Simulation summary

Sr2Ir [I4/mcm] | PET-OMAD-S (machine-learned potential) | energy of formation: -0.06 eV per atom
SnHgAg₂Te₄ [Amm2] | SevenNet-0 (machine-learned potential) | volume: 35.3 Å³ per atom
ordered YAuSi₀.₂₅Ge₀.₇₅ [Cm], biaxial ε_∥ = +2.4%, (010) plane | optB88-vdW | density of states within about 0.4 eV of the Fermi level: 0.417 states/eV per atom
ordered Cd₀.₇₅Zn₀.₂₅S [P4̄3m] | HSE06 hybrid DFT | mean electron mass: 0.18 electron masses
ordered ZnSn₀.₅Ge₀.₅N₂ [Pmn2₁], ε_biax = +2.25% in the (010) plane, all other strains zero | r2SCAN meta-GGA | mean electron mass: 0.11 electron masses
SnSi8C [R3m] | rVV10 (remark: doubtful: it includes the strain energy of another functional's geometry) | energy of formation: 0.29 eV per atom
SnLaO [P4/nmm] | WC | density of states within about 0.2 eV of the Fermi level: 0.234 states/eV per atom
Zr₂Hf₂C₃O [R3̄m] | HSE06 hybrid DFT (remark: without LO-TO splitting) | top optical phonon: 668 cm⁻¹
In₂MgSe₂Te₂ [C2] | DFT (PBEsol) | energy of formation: -0.56 eV per atom
In2GaBAs4 [I-42m] | HISS+SOC | calculated band gap: 0.84 eV
ordered La₂PtPdAs₁.₅P₀.₅ [C2], biaxial ε_∥ = -1%, (001) plane | DFT (PBEsol) | volume: 21.2 Å³ per atom
Cu₂LiF₄ [Fd3̄m], constrained to the LiAg₂F₄ lattice | DFT-LDA | density of states within about 0.4 eV of the Fermi level: 0.821 states/eV per atom | spin polarisation near the Fermi level: -75.51 % | largest spin moment on one atom: 0.409 μB
Rh2Ir4In7Sn [Pm] | DFT (PBEsol) | density of states within about 0.4 eV of the Fermi level: 0.614 states/eV per atom
CS₂ [P4₂/mnm], biaxial ε_∥ = +1.5%, (001) plane | HSE06+D3 (remark: without LO-TO splitting) | top optical phonon: 1554 cm⁻¹ [observed: unstrained CS2 (Cmce): highest zone-centre phonon 1530 cm⁻¹ (ATR infrared)]
HfBi₂BaO₆ [R3] | DFT (PBEsol) | volume: 16.0 Å³ per atom
Fe3Cu4 [R3], +3% biaxial strain in the (10-10) plane | HSE06 hybrid DFT | net moment: 1.31 μB per atom
Pt₅Fe [P4/mmm] | DFT (PBEsol) | net moment: 0.55 μB per atom
ordered Sc₀.₆In₀.₂Ga₀.₂N [Imm2] | mBJ | mean electron mass: 0.47 electron masses
TlCu₂BSe₄ [Ama2] | PET-OMat-S (machine-learned potential) | shear modulus (Hill average): 23.20 GPa | Young's modulus (Hill average): 61.61 GPa | Poisson's ratio (Hill average): 0.328 | longitudinal speed of sound in a polycrystal: 3.790 km/s | transverse speed of sound in a polycrystal: 1.918 km/s | elastic Debye temperature: 229.7 K
AgY₂Mg [Fm3̄m] | r2SCAN meta-GGA | calculated band gap: 0.00 eV
Zn₂Co₃B₂ [Cmmm], ferromagnetic | HISS (remark: doubtful: the cell isn't fully relaxed) | volume: 10.2 Å³ per atom
SrN6 [P21/m], +1.5% uniaxial strain along [100] | HSE06 hybrid DFT | calculated smallest direct gap: 5.200 eV | median energy of the optical transitions: 7.124 eV
Ni₃PtGe₄ [Pm] | DFT (PBEsol) | energy of formation: -0.41 eV per atom
TiNb₂Ba₃O₉ [P3̄m1] | HISS | density of states within about 0.4 eV of the Fermi level: 0.197 states/eV per atom
FeCo10Ni [Pmm2], at 15 GPa | HSEsol | calculated band gap: 0.00 eV
FeSc₂CaO₆ [R3̄] | DFT (PBEsol) | volume: 11.6 Å³ per atom
InHgSb [C2/m], constrained to the HgBiSb lattice | HSE06 hybrid DFT | calculated band gap: 0.00 eV
CoMo₅Ta₂ [Pmmm] | DFT (PBEsol) | lowest optical phonon at the zone centre (negative if imaginary): 92.08 cm⁻¹
C₄H₁₀N₄Te₂ [P1̄], P = 4 GPa | PET-OMat-S+D3(BJ) (machine-learned potential) | volume: 9.4 Å³ per atom
ZnFe₂Ti [P4/mmm] | DFT (PBEsol) (remark: doubtful) | net moment: 0.60 μB per atom
Ba2FePbO6 [Fm-3m], at 9 GPa | r2SCAN meta-GGA (remark: not the ground state) | volume: 13.1 Å³ per atom
CsCl-type PbSe, P = 4 GPa | SevenNet-l3i5 (machine-learned potential) | volume: 25.3 Å³ per atom [observed: PbSe (Fm-3m) at ambient pressure: volume 28.67 Å³/atom (298 K, diffraction)]